orthorhombic BaPd₂Al₅ (010) surface in No. 71, t_film = 11.0 Å
functional: r²SCAN
specific surface energy: 1.17 J/m^2

orthorhombic IrIn₃ (110) surface in No. 62, t_film = 13.9 Å
functional: vdW-DF3-opt1
calculated VBM–CBM gap: 0.00 eV
lab value: bulk IrIn3 (P42/mnm): band gap = 0 eV (metallic, no gap)

cobalt metal (Co), (0001)-oriented film, thickness ≈ 10 Å
functional: PBEsol+SOC
D(E) averaged from about 0.2 eV below to about 0.2 eV above E_F: 0.919 states/eV per atom
maximum site-projected spin moment: 1.660 μB
maximum absolute local orbital moment: 0.076 μB

hexagonal Ti₆IrGe₂ in No. 189, Oᵢ× defect, supercell size: 27 atoms
functional: PBEsol
D(E) averaged from about 0.4 eV below to about 0.4 eV above E_F: 0.906 states/eV per atom

tetragonal Ta₂WC₃ in No. 139
functional: TM
D(E) averaged from about 0.2 eV below to about 0.2 eV above E_F: 0.377 states/eV per atom

tetragonal strontium monoxide (SrO) in No. 136
functional: r²SCAN+D4
formation energy from the elements: -2.85 eV/atom
lab value: SrO (Fm-3m): formation enthalpy = -592 kJ/mol, or -3.07 eV/atom (298 K)

Pd6AuCu2Sn3 in Pmmm, neutral Cu vacancy, 24-atom cell
functional: r²SCAN
average outward breathing displacement of the defect's nearest neighbours: -0.014 Å
maximum displacement of a host atom from its unrelaxed position: 0.100 Å

tetragonal WCoGe₂Si₂ in No. 123, v_Ge× defect, 24-site supercell, all Δμ = 0 relative to the elemental phases
functional: r²SCAN+SOC
remark: doubtful: it includes the strain energy of another functional's geometry
E_f: -1.02 eV

orthorhombic TiNbIr₂Co₂ in No. 38
functional: HSE06
remark: doubtful: it includes the strain energy of another functional's geometry
ΔH_mix relative to NbIrCo (P63/mmc) and TiIrCo (P63/mmc): -6.202 meV atom⁻¹

tetragonal ordered Mg₀.₅Zn₀.₅La₂ in No. 123, Sn_Mg defect, site fraction 1/4
functional: rev-vdW-DF2
remark: doubtful: it relaxed to a cell whose proportions differ from the given one's by over 8%
ΔE_sub: -1.19 eV

monoclinic ordered CdGeP₁.₅As₀.₅ in No. 5, Te_As defect, site fraction 1/4
functional: HSE06
remark: doubtful: it includes the strain energy of another functional's geometry
ΔE_sub: 1.13 eV

monoclinic ordered In₀.₃₇₅Ga₀.₁₂₅Al₀.₅Sb₀.₁₂₅As₀.₈₇₅ in No. 6
functional: GW (G0W0@r²SCAN)
calculated VBM–CBM gap: 0.91 eV

tetragonal Ta₂MnFe in No. 123
functional: r²SCAN
atomic volume: 14.2 Å³/atom

TiNbMoCo in Imm2
functional: HSE06
D(E) averaged from about 0.2 eV below to about 0.2 eV above E_F: 0.707 states/eV per atom
mean magnitude of the group velocity on the Fermi surface: 4.497 10⁵ m/s

monoclinic MgAgInS₃ in No. 8
functional: r²SCAN
remark: doubtful
directionally averaged hole effective mass (harmonic mean): 1.135 m_0

4H-ZnS in P63mc, Te substituting for S (site 1 of 2), 1 in 16
functional: LDA
calculated maximum bandgap in the neighbourhood of the Fermi energy: 1.594 eV
calculated E_gap (HOMO-LUMO): 1.594 eV
lab value: undoped ZnS (4H, P63mc): band gap = 3.85 eV